With DFT-LDA, we obtain for an atomically thin sheet of hexagonal MoSSe (P6<sub>3</sub>mc, #186) (3L) a cleavage energy E<sub>cl</sub> of 0.4 J/m2. Calculations on a (010) slab of monoclinic TiTaSi<sub>4</sub> (P2<sub>1</sub>/m, #11) (slab thickness = 3.6 Å) with PET-MAD-S 1.6 (machine-learned potential) yield an E<sub>surf</sub> of 1.7 J/m2. Calculations on NbW2 (Fmmm) with MACE-MPA-0 (machine-learned potential) yield an atomic volume of 17 Å3/atom. With HSE06@PBE, we obtain for a sheet of PbSiCTe (R3m) (2 layers) (remark: doubtful) an IP of 4.6 eV. With vdW-DF-cx, we obtain for tetragonal Al<sub>2</sub>Cl<sub>5</sub>F (I4/mmm, #139) (remark: doubtful) a hole effective mass (harmonic mean over directions) of 0.788 m0. Calculations on the point defect N<sub>O</sub> (site 2 of 4) in orthorhombic ordered Mg<sub>0.875</sub>Zn<sub>0.125</sub>O (Cmmm, #65) (substituted fraction x = 1/16) with DFT-LDA yield a net spin magnetic moment per cell of 0.932 μB and a largest on-site spin moment of 0.277 μB. With DFT (PBEsol), we obtain for an atomically thin sheet of TiW<sub>3</sub>Te<sub>6</sub>S<sub>2</sub> (remark: doubtful) a work function φ of 4.8 eV. Calculations on the neutral point defect v<sub>C</sub> in trigonal Si<sub>2</sub>Ge<sub>5</sub>C (P3m1, #156) (32 atoms per supercell, pure elements as reference) with DFT (PBEsol) yield an E<sub>form</sub> of -1.2 eV. Calculations on a (010) slab of monoclinic IrPtSi<sub>2</sub> (P2<sub>1</sub>/m, #11) (slab thickness = 5.3 Å) with DFT (PBEsol) yield an avg. NN distance r<sub>NN</sub> of 2.350 Å, a vertical distance between the film's topmost and bottommost nuclei of 3.423 Å and a shortest nearest-neighbor distance of 2.313 Å. With DFT (PBEsol), we obtain for a (11-20) slab of trigonal InBPAs (P3m1, #156) (slab thickness = 7.4 Å) a theoretical energy band gap of 0.7 eV. With non-SCC DFTB (tight binding), we obtain for monoclinic SiC (silicon carbide) (C2/m, #12) an atomic volume of 12 Å3/atom. When SiC (24-layer polytype, R3m) is measured, the volume is 10.37 Å³/atom (diffraction). Calculations on monoclinic CdMgZn<sub>2</sub>S<sub>3</sub>Se (Cm, #8) with r2SCAN meta-GGA yield an atomic volume of 22 Å3/atom. Calculations on PtCu2 (P21/m) with r2SCAN meta-GGA yield a formation enthalpy of -0.1 eV atom⁻¹. Calculations on Sn substituting for Ga in Ga2S2Te (I41md) (1 in 12) with DFT-LDA (remark: doubtful: it includes the strain energy of another functional's geometry) yield a ΔE<sub>sub</sub> of 1.7 eV. With DFT (PBE), we obtain for trigonal Cd<sub>2</sub>ZnS<sub>3</sub> (P3m1, #156) a lattice parameter a of 4.063 Å and a unit cell dimension c of 20.10 Å. Calculations on monoclinic Pb<sub>4</sub>S<sub>2</sub>SeTe (C2/m, #12) with PET-OMat-S (machine-learned potential) yield a bulk modulus B of 47 GPa. Calculations on a neutral Mn vacancy (10-fold site) in Mn6SnBi (P-6m2) (24-atom cell) with AM05 yield an electronic DOS in a window of about ±0.4 eV centered on the Fermi energy of 1.105 states/eV per atom, a spin polarization near the Fermi level of 15.84 %, a net spin magnetic moment per cell of 32.93 μB and a largest on-site spin moment of 2.719 μB. With PET-MAD-S 1.6 (machine-learned potential), we obtain for orthorhombic YSc<sub>4</sub>N<sub>5</sub> (Immm, #71) an atomic volume of 12 Å3/atom. Calculations on the neutral point defect v<sub>In</sub> (site 1 of 2) in orthorhombic In<sub>2</sub>ScN<sub>3</sub> (Cmc2<sub>1</sub>, #36) (supercell size: 24 atoms) with r2SCAN meta-GGA yield a net spin magnetic moment per cell of 3 μB and a largest on-site spin moment of 0.693 μB. With PET-OMat-S (machine-learned potential), we obtain for the neutral point defect Pb<sub>Se</sub> in tetragonal Li<sub>4</sub>PbSe<sub>2</sub>I<sub>2</sub> (P4/mmm, #123) (36 atoms per supercell, pure elements as reference) an E<sub>form</sub> of 4.1 eV. Calculations on a (110)-oriented film of InP (indium phosphide) (t ≈ 12 Å, outermost P atoms replaced with Sb) with DFT-LDA yield a CBM depth below vacuum of 4.1 eV. Calculations on the (001) surface of WGeSi (Cmcm) (7.0 Å film) with r2SCAN meta-GGA yield an electronic DOS in a window of about ±0.2 eV centered on the Fermi energy of 0.547 states/eV per atom. With DFT (PBEsol), we obtain for the neutral point defect v<sub>Sr</sub> in tetragonal strontium tungstate (24 atoms per supercell, pure elements as reference) (remark: doubtful: it includes the strain energy of another functional's geometry) an E<sub>form</sub> of 11.2 eV. Calculations on the point defect Co<sub>Cu</sub> in pyrite copper disulfide (substituted fraction x = 1/8) with PET-OMat-S (machine-learned potential) yield a ΔE<sub>sub</sub> of -0.9 eV.